DFT results

PBEsol+SOC run on Co4 Pd1 Pt3 in I4/mmm finished: total magnetic moment per atom = 1.11 μB per atom
rSCAN run on Al1 O2 S1 Ti4 in P6̄m2 finished: cell volume per atom = 12.4 Å³/atom
HSE run on BaSrFeTaO6 in F-43m (remark: not the ground state) finished: heat of formation = -2.80 eV/atom
GGA-PBEsol run on Nb1 Rh1 in P2/m finished: lowest zone-centre optic mode frequency (negative when imaginary) = 81.09 cm⁻¹
r²SCAN run on F14 Nb1 Sr2 Ta1 in Pm finished: cell volume per atom = 13.1 Å³/atom
r²SCAN run on Au6 Mo1 Zn1 in P4/mmm finished: total magnetic moment per atom = 0.45 μB per atom
LDA run on Ag1 Ba1 Ca1 Ir1 N1 in Imma finished: DOS within ~0.4 eV of EF = 0.357 states/eV per atom, ω_max(Γ) of the simulation cell = 923.1 cm⁻¹
non-SCC DFTB (tight binding) run on α-quartz SiO₂, +0.5% uniaxial strain parallel to [0001] finished: energy relative to the unstrained structure = 0.066 meV per atom, σ_uniaxial (tensile > 0) = 0.340 GPa
GGA-PBEsol run on Nb1 S1 Te1 in P3m1 finished: DOS within ~0.2 eV of EF = 0.798 states/eV per atom
r²SCAN run on Ag4 Cs1 P2 Rb1 in I4̄m2 finished: cell volume per atom = 32.2 Å³/atom
HSE run on Cd1 Cl3 F1 Rb2 in Immm (remark: doubtful) finished: mh* (harmonic average over directions) = 1.663 m_e
AM05 run on La2 Na1 Te4 Tl1 in P2/m finished: heat of formation = -1.22 eV/atom
GGA-PBEsol run on AuGeAs in P3m1 finished: cell volume per atom = 18.7 Å³/atom
optB86b-vdW run on Ba2LaZrO6 in C2/m, -0.8% uniaxial strain along [010] finished: DOS within ~0.2 eV of EF = 1.065 states/eV per atom
GGA-PBEsol run on Ba2 N1 in P4/nmm finished: cell volume per atom = 42.6 Å³/atom [lab value: Ba2 N1 (R-3m): volume = 35.03 Å³/atom (293 K, diffraction)]
LDA run on In1 Lu2 Zn1 in P4/mmm finished: DOS within ~0.4 eV of EF = 0.636 states/eV per atom
vdW-DF3-opt1 run on As4 Sb2 Y3 Zr3 in P1̄ finished: heat of formation = -1.22 eV/atom
HISS run on Hg1 P2 in Pna2₁ finished: cell volume per atom = 22.6 Å³/atom
HSE run on La1 Li2 Se4 Y1 in P2/m finished: calculated Eg^dir = 2.446 eV
HSE run on Au10SnGe in P-1 finished: heat of formation = 0.03 eV/atom
LDA run on Ga2 Hf1 N2 Ti3 in P3m1, same cell size and shape as HfV₃Ga₂N₂ finished: calculated band gap = 0.00 eV
LAK run on La1 Pt1 Zn1 in P6̄m2 finished: DOS within ~0.2 eV of EF = 0.617 states/eV per atom, Fermi velocity averaged over the Fermi surface = 4.755 10⁵ m/s
HSE run on Ba1 Na4 P2 in R3̄m finished: calculated Eg^dir = 1.582 eV
GGA-PBEsol run on RbK3Na2As2 in P3m1, -2% uniaxial strain along [11-20] finished: cell volume per atom = 32.3 Å³/atom
HSE run on Ba1 O8 Sn1 V2 in P3̄m1 finished: heat of formation = -2.47 eV/atom
HSE run on Ge1 Ti2 Zn1 in I4/mmm finished: θD from the mean sound velocity = 461.7 K
PET-OMAD-S (machine-learned potential) run on Al8 Cu3 Ir1 in P422 finished: heat of formation = -0.29 eV/atom
TPSS run on ScInGa2N4 in C2/m finished: calculated band gap = 1.52 eV
r²SCAN run on Ba4 Se1 Te3 in Cmmm, ε_biax = -0.8% in the (001) plane finished: cell volume per atom = 41.8 Å³/atom
GFN1-xTB (tight binding) run on Al4 As2 P1 Sb1 in R3m (remark: without LO-TO splitting) finished: highest Γ-point phonon frequency = 408 cm⁻¹
PET-OMAD-S (machine-learned potential) run on In4BSb5 in Imm2, +0.5% biaxial strain in the (001) plane (remark: without LO-TO splitting) finished: highest Γ-point phonon frequency = 517 cm⁻¹
GGA-PBEsol run on Hf1 N2 Zn1 in I4̄2d finished: total (electronic + ionic) dielectric constant = 11.8